Computed values

Calculations on 3R-WS<sub>2</sub> with HSEsol yield a theoretical lowest direct band-gap energy E<sub>dir</sub> of 2.310 eV. In the lab, it shows a smallest direct gap of 2.06 eV (3R, 77 K, A exciton transition energy, exciton binding not added).
With HSE06 hybrid DFT, we obtain for orthorhombic CsTlCu<sub>2</sub>Cl<sub>4</sub> (I222) a theoretical lowest direct band-gap energy E<sub>dir</sub> of 4.346 eV.
Calculations on the (101) surface of scheelite-type ScVO4 (I41/a) (4.4 Å film) with HISS yield a theoretical lowest direct band-gap energy E<sub>dir</sub> of 5.842 eV. In the lab, bulk ScVO4 (I41/amd) shows an optical gap of 3.49 eV (77 K, lowest band of the luminescence excitation spectrum).
With HSE06 hybrid DFT, we obtain for the (11-20) surface of In3GaP2Sb2 (R3m) (6.5 Å film) a theoretical lowest direct band-gap energy E<sub>dir</sub> of 1.111 eV.
Calculations on a (11-20) slab of BaNiF<sub>6</sub> (film thickness ~11 Å) with r2SCAN meta-GGA yield a theoretical lowest direct band-gap energy E<sub>dir</sub> of 1.933 eV.
Calculations on Mg3BN3 (P63/m) with HSE06 hybrid DFT yield a theoretical lowest direct band-gap energy E<sub>dir</sub> of 3.811 eV.
Calculations on ScGa2AlO6 (C2/c) with HSE06 hybrid DFT yield a theoretical lowest direct band-gap energy E<sub>dir</sub> of 5.096 eV.
With r2SCAN meta-GGA, we obtain for rhombohedral InAl<sub>3</sub>BAs<sub>5</sub> (11-20) (R3m) (5.9 Å thick film) a theoretical lowest direct band-gap energy E<sub>dir</sub> of 0.306 eV.
Calculations on rhombohedral SrPdF<sub>6</sub> (11-20) (R-3m) (14.5 Å thick film) with HISS yield a theoretical lowest direct band-gap energy E<sub>dir</sub> of 5.250 eV.
Calculations on the (110) surface of GaInAs2 (Pmc21) (3.6 Å film) with GW (G₀W₀@r²SCAN) yield a theoretical lowest direct band-gap energy E<sub>dir</sub> of 3.063 eV. As measured, bulk Ga0.5In0.5As (alloy, F-43m) has a band gap of 0.75 eV.
Calculations on rhombohedral Ca<sub>4</sub>N<sub>2</sub>BrI (R-3m) with HISS+SOC yield a theoretical lowest direct band-gap energy E<sub>dir</sub> of 3.777 eV.
Calculations on cubic double perovskite Cs<sub>2</sub>KInCl<sub>6</sub> (110) (11.5 Å thick film) with DFT (PBEsol) yield a theoretical lowest direct band-gap energy E<sub>dir</sub> of 3.436 eV.